Simulation summary

| Formula | Space group | System | experiment | Method | Compression modulus [GPa] |
|---|---|---|---|---|---|
| CaLa2CoO6 | R-3 | - | - | MACE-MPA-0 (machine-learned potential) | 111 |
| AgRuNi2C | P4/mmm | in the MgRuNi2C lattice | - | MACE-MPA-0 (machine-learned potential) | 204 |
| TaP | Fm-3m | - | TaP (I41md): bulk modulus = 225 GPa (synchrotron XRD in a diamond anvil cell) | r2SCAN | 194 |
| Hg3MgS4 | Amm2 | - | - | SOGGA11 | 41 |
| Y2PtZn | P4/mmm | on the lattice of Y2NiZn | - | SevenNet-l3i5 (machine-learned potential) | 101 |
| ScInSe3 | R3m | - | - | rev-vdW-DF2 | 35 |
| NiLiAs | F-43m | - | - | PET-OMat-S (machine-learned potential) | 82 |
| Rh2Mg2Sn | P-3m1 | - | - | PBEsol | 106 |
| CaSn2S3 | P-3m1 | - | - | PBEsol | 62 |
| Ba6NiCu | P-31c | - | - | PBEsol | 13 |
| Au2Al2SeTe3 | C2 | - | - | SevenNet-0 (machine-learned potential) | 49 |
| Na2HfTaO6 | P4/mmm | - | - | PBEsol | 175 |
| C24H20ClNO2Se2 | P-1 | - | - | r2SCAN+D3(BJ) | 8 |
| cubic MoC | Fm-3m | - | - | vdW-DF-cx | 352 |
| Pd6Ag2B | Fm-3m | - | - | r2SCAN | 159 |
| MgAuF5 | P-1 | - | - | PET-MAD-S 1.6 (machine-learned potential) | 42 |